K2ZnSe2 (space group Ibam); HSE; calculated E_gap 3.30 eV; vs experimental value: band gap 3.4 eV (powder, diffuse reflectance)